1. GeInS₄Y (P2₁, No. 4), Sc_Y center, 1 in 4: r²SCAN substitution energy 0.96 eV
2. La₄O₄PbSn₃ (I4mm, No. 107): rev-vdW-DF2 volume 23.4 Å³ per atom
3. CoTi₄Zr (P4/mmm, No. 123): SevenNet-l3i5 (machine-learned potential) volume 17.3 Å³ per atom
4. Cl₂Cs₂F₄Pt (I4/mmm, No. 139): N12 mean electron effective mass 1.35 electron masses
5. BiO₆ScZn₂ (R3, No. 146), Sc_Zn⁰ center (site 1 of 2), 40-atom cell: PBEsol net spin moment of the cell 0.926 μB, largest spin moment on one atom 0.151 μB
6. dilanthanum triselenide (La₂Se₃) (P2₁/m, No. 11), (110) surface, 11.3 Å film: LDA electron affinity 4.48 eV
7. Ag₂Al₇Y₃ (C2/m, No. 12), Sn_Al center (6-fold site), 1 in 21: MS1 (remark: doubtful: it includes the strain energy of another functional's geometry) substitution energy 0.21 eV
8. 2H-tungsten(IV) sulfide, Si_S center, 1 in 16: rVV10 (remark: doubtful: the moment doesn't fit the electron count, so bands are partly filled on this k-mesh) calculated gap between filled and empty levels 0.000 eV
9. PtRuTa₂ (C2/m, No. 12), (001) surface, 4.8 Å film: r²SCAN mean distance to the nearest neighbour 2.634 Å, distance between the film's outermost nuclei 2.839 Å, shortest distance between two atoms 2.591 Å
10. KNa₂Sb (Fm-3m, No. 225), (110) surface, 8.2 Å film: r²SCAN electron affinity 2.79 eV [measured: KNa2Sb (cubic, Fm-3m): electron affinity 1 eV (p-type)]
11. Ca2Pd3Sb4 (I4/mmm), neutral Sb-on-Pd antisite (site 3 of 3), 36-atom cell, from the pure elements: r2SCAN+SOC (remark: doubtful: it includes the strain energy of another functional's geometry) formation energy 2.48 eV
12. Fe₂LaSi (R3m, No. 160), (11-20) surface, 3.9 Å film: mBEEF net magnetic moment 1.22 μB per atom
13. Au₄Ca₃In₂Zn₂ (P-3m1, No. 164), In_Au⁰ center (8-fold site), 33-atom cell: HSE06 density of states within about 0.4 eV of the Fermi level 0.392 states/eV per atom
14. BrCaO (C2/m, No. 12), sheet, 3 layers: LDA electron affinity 5.16 eV
15. wolframite-type nickel(II) molybdate (P2/c, No. 13): B3LYP calculated widest gap near the Fermi level 2.963 eV, calculated gap between filled and empty levels 2.963 eV, largest spin moment on one atom 1.678 μB [measured: band gap 1.7 eV (polycrystal, 295 K, optical reflectance edge); NiMoO4 (C2/m): ordered moment 1.45 μB (for Ni, 1.5 K, neutron powder diffraction)]
16. AlC₃Ti₂W₂ (P6₃mc, No. 186), Ta_Ti center (6-fold site), 25% Ta: rMS-RPBEl density of states within about 0.4 eV of the Fermi level 0.335 states/eV per atom
17. Al₃Zn (P4/mmm, No. 123), (110) surface, 4.0 Å film: r²SCAN work function 4.39 eV
18. GeTi₃ (Cmcm, No. 63), (001) surface, 9.1 Å film: LDA surface energy 2.15 J/m²
19. Ag₂Ba₂Se₅Th (C2/m, No. 12), (010) surface, 4.3 Å film: r²SCAN electron affinity 2.57 eV
20. Mg4Nb4Fe3RuNi4 (P-43m): r²SCAN formation energy 0.03 eV per atom
21. MgPt₂SnSr (I-4m2, No. 119), V_Pt⁰ center, 25-atom cell: r²SCAN density of states within about 0.4 eV of the Fermi level 0.467 states/eV per atom
22. Cs2AuBi (Cmcm), neutral Cs vacancy, 32-atom cell, from the pure elements: PBEsol (remark: doubtful) formation energy 1.33 eV
23. PbSn2S2Se (Cmc21), (110) surface, 11.3 Å film: HSE06 (remark: doubtful: the cell's symmetry or starting geometry may have kept it from a lower structure) ionization potential 5.06 eV
24. MgSiO3 post-perovskite (Cmcm), Ge substituting for Mg, 1 in 6: optB86b-vdW (remark: doubtful: it includes the strain energy of another functional's geometry) substitution energy 4.96 eV